Calculated properties

intermetallic MgZr₃Rh₄(112̄0) [R3̄m] (slab thickness = 11.4 Å) was studied in DFT-PBEsol, where its D(E) averaged from about 0.2 eV below to about 0.2 eV above EF equals 0.544 states/eV per atom.
intermetallic HfCu₂Al(101̄0) [P6₃/mmc] (slab thickness = 3.6 Å) was studied in PET-OMat-S (machine-learned potential), where its γ_surf equals 2.08 J/m2.
The (001) surface of ScFe4Si2 [P42/mnm] (9.3 Å film) was studied in DFT-r2SCAN, where its D(E) averaged from about 0.2 eV below to about 0.2 eV above EF equals 0.799 states/eV per atom, its spin polarization around the Fermi energy equals -20.79 % and its maximum local spin moment equals 2.635 μB.
vanadium gallium nitride (V₃Ga₂N) [P4₁32] was studied in r2SCAN+SOC, where its D(E) averaged from about 0.4 eV below to about 0.4 eV above EF equals 0.580 states/eV per atom.
Within DFT (LDA), a sheet of V2Sn3Se10 [C2/m] (1 layer) is found to have a total magnetic moment per atom of 0.11 μ_B/atom.
Within N12-SX, the (100) surface of BaMgAsF [P4/nmm] (8.7 Å film) is found to have an electron affinity χ of 1.92 eV.
Within PET-OMAD-S (machine-learned potential), intermetallic V₂Mo₁₃ [P1̄] (remark: without LO-TO splitting) is found to have an ω_max(Γ) of 262 cm^-1.
Within PET-MAD-S 1.6 (machine-learned potential), a neutral Mg-on-Si antisite (4-fold site) in Ba2MgAu4Si3 [P-4m2] (40-atom cell, from the pure elements) is found to have an energy of formation of -0.17 eV.
Os substituting for Fe in Mn3Fe2Ge3 [P63/mcm] (1 in 8) was studied in DFT-HSE06, where its substitutional energy equals -0.07 eV.
CsRb3Cd2Sn2Te8 [P222] was studied in DFT-HSE06, where its formation energy equals -0.76 eV/atom.
Within DFT-r2SCAN, Hf3RuZn2 [P4/mmm] is found to have a formation energy of -0.43 eV/atom.
Within r2SCAN+SOC, Y3Cu2Au [P4/mmm] is found to have an average volume per atom of 21.5 Å³/atom.
The (100) face of scandium iron silicide (ScFeSi) [I4/mmm] (slab thickness = 3.8 Å) was studied in PBEsol+SOC, where its D(E) averaged from about 0.2 eV below to about 0.2 eV above EF equals 1.078 states/eV per atom, its maximum local spin moment equals 2.109 μB and its highest atom-resolved orbital moment mL in absolute value equals 0.080 μB.
The (100) face of rubidium silver gold hydride (Rb₂AgAuH₆) [I4/mmm] (slab thickness = 5.8 Å) was studied in HISS (remark: doubtful: it includes the strain energy of another functional's geometry), where its γ_surf equals 0.15 J/m2.
The (110) surface of ZrPtPdIn [F-43m] (4.6 Å film) was studied in DFT-HSE06, where its E_vac − EF equals 4.05 eV.
intermetallic Mn₃Ir(111) [Pm3̄m] (slab thickness = 4.1 Å) was studied in DFT-PBEsol, where its γ_surf equals 2.60 J/m2.
Within DFT-r2SCAN, ThSi2-type YSi₂ [I4₁/amd] is found to have a lattice constant a of 3.990 angstrom and a c-axis lattice parameter of 14.46 angstrom. When it is measured, a = 4.04, c = 13.42 Å (alpha-ThSi2 type).
yttrium rhodium germanide (Y₃RhGe₃) [P1̄] was studied in HSE12s, where its D(E) averaged from about 0.4 eV below to about 0.4 eV above EF equals 0.442 states/eV per atom.
lanthanum lutetium scandium oxide (La₂LuScO₆) [P3m1] was studied in r2SCAN+rVV10, where its formation energy equals -3.70 eV/atom.
The (010) face of magnesium mercury telluride (MgHg₂Te₃) [Imm2] (slab thickness = 20.6 Å) was studied in DFT-PBEsol, where its γ_surf equals 0.17 J/m2.
Within DFT-PBEsol, barium zirconium oxide (BaZrO₃) [R3̄c] is found to have an average volume per atom of 14.6 Å³/atom. Measurements on BaZrO3 (Pm-3m) find a volume of 14.73 Å³/atom (diffraction).
Within DFT-r2SCAN, an isolated sheet of TeSe₂ is found to have an ionization potential of 5.46 eV.
Pd substituting for Ni in Ni2VPO7 [Cm] (1 in 6) was studied in DFT-HSE06 (remark: doubtful: a missing or small moment may come from starting with too little spin, or none), where its average of the 6 shortest interatomic distances from the doping site equals 2.309 angstrom.
intermetallic Hf₃Ir₂RhAl₃ [P6̄2m] was studied in DFT-PBEsol, where its bulk modulus equals 179 GPa.
Sr₂SiGeH₁₂ [R3̄m] was studied in revM06, where its calculated VBM–CBM gap equals 3.86 eV.
yttrium iridium germanide (Y₂IrGe) [P2₁/m] was studied in DFT-r2SCAN, where its formation energy equals -0.96 eV/atom.
Within DFT-PBEsol, an isolated sheet of Pd₂GeO₆ [C2/m] (thickness 1 layer) is found to have an electron effective mass of 1.67 m₀.
A Se-for-Bi substitution (SeBi) in intermetallic Rb₂KAu₃Bi₂ [R3̄m] (1 in every 8 substituted) was studied in DFT-r2SCAN (remark: doubtful), where its substitutional energy equals -0.52 eV.
Nb3Hg2 [I4/mmm] was studied in PET-MAD-S 1.6 (machine-learned potential), where its average volume per atom equals 19.1 Å³/atom.
Within DFT-HSE06, the (100) surface of Sc2V3O8 [C2/m] (9.9 Å film) is found to have an electron affinity χ of 1.01 eV.
intermetallic Nb₅CrMn₄(101) [P4/mmm] (slab thickness = 11.9 Å) was studied in DFT-PBEsol, where its γ_surf equals 3.20 J/m2.
Within DFT-HSE06, intermetallic MnPt₂Pd₆ [C2/m] (remark: not the ground state) is found to have a D(E) averaged from about 0.4 eV below to about 0.4 eV above EF of 0.507 states/eV per atom, a spin polarization around the Fermi energy of -44.07 % and a maximum local spin moment of 4.390 μB.